SG4 run on tetragonal CsIF [#139] finished: enthalpy of formation = -1.82 eV atom⁻¹
DFT-LDA run on triclinic ordered RhClI1.5Br0.5 [#1] (remark: doubtful: it includes the strain energy of another functional's geometry) finished: enthalpy of formation = -0.74 eV atom⁻¹
PET-OMAD-S (machine-learned potential) run on InGaPSb [Cm] finished: V/N = 26.7 Å³ per atom
PET-OMAD-S+D3(BJ) (machine-learned potential) run on 2H-WSe2, -3% uniaxial strain along [0001] finished: strain energy = 5.711 meV/atom, longitudinal stress in uniaxial tension (+) or compression (−) = -3.500 GPa
DFT-LDA run on TiSn2S4Se2 [P-3m1] (remark: doubtful: it includes the strain energy of another functional's geometry) finished: enthalpy of formation = -0.68 eV atom⁻¹
GGA-PBEsol run on CrRh [Pmma] finished: V/N = 12.4 Å³ per atom
GGA-PBEsol run on triclinic ordered CaZn0.75Hg0.25As [#1] finished: electron effective mass = 0.31 mₑ
r2SCAN+SOC run on tetragonal WGe2 [#139] finished: V/N = 15.1 Å³ per atom
HSE06+D3(BJ) run on orthorhombic YInS3 [#36] (remark: without LO-TO splitting) finished: highest-frequency Γ mode without LO–TO splitting = 375 cm^-1
HSE run on trigonal GeHf2Te3 [#164] finished: bulk elastic modulus = 43 GPa
r²SCAN run on rhombohedral Hg4Zn3Se2Te5 [#160], +2.4% biaxial strain in the (11-20) plane, other dimensions held finished: mean NN distance = 2.696 Å, shortest Te–neighbor distance in the first coordination shell = 2.683 Å, longest Te–X distance (X = first-shell neighbor) = 2.885 Å
TM run on tetragonal Sr2PtAu [#123] finished: V/N = 25.6 Å³ per atom
HSE03 run on tetragonal MgGeP2 [#115] finished: V/N = 21.9 Å³ per atom
r2SCAN+SOC run on cubic La2Au [#225] finished: theoretical band gap = 0.00 eV
HSE run on hexagonal Ta2MoN3 [#190] finished: theoretical band gap = 0.00 eV
HSE run on tetragonal TiZrCu [#107] finished: DOS near E_F (about ±0.2 eV) = 0.443 states/eV per atom, average v_F = 3.956 10⁵ m/s
vdW-DF-C09 run on hexagonal LaCuIn [#194] finished: DOS near E_F (about ±0.2 eV) = 0.803 states/eV per atom
DFT-LDA run on rhombohedral Lu2ZnTiO6 [#148], on the lattice of La2ZnTiO6 finished: theoretical E_g^dir = 3.073 eV
GGA-PBEsol run on cubic Ba2TlTaO6 [#225], -0.8% uniaxial strain along [001] (remark: without LO-TO splitting) finished: highest-frequency Γ mode without LO–TO splitting = 806 cm^-1
r2SCAN+D3(BJ) run on trigonal O [#154] finished: V/N = 12.0 Å³ per atom
SevenNet-l3i5 (machine-learned potential) run on W2RuIr [I4/mmm] finished: elastic stiffness c44 = 141.7 GPa, ν_H = 0.363, longitudinal wave speed c_L in a polycrystal = 4.992 km s⁻¹, polycrystalline transverse sound velocity = 2.318 km s⁻¹, Debye temperature derived from elastic moduli = 313.6 K
r²SCAN run on Ag2PbSiS2Se2 [C2] finished: V/N = 24.0 Å³ per atom
HSE run on antifluorite Mg2Ge [#225] finished: theoretical E_g^dir = 1.765 eV [expt.: smallest direct gap = 1.64 eV (antifluorite, E0 transition at k = 0, tentative assignment, electroreflectance)]
r²SCAN run on tetragonal YTaO4 [#119] finished: enthalpy of formation = -3.46 eV atom⁻¹ [expt.: YTaO4 (M' monoclinic, P2/c): formation enthalpy = -2067 kJ/mol (powder, 298 K, oxide melt solution calorimetry with literature oxide enthalpies)]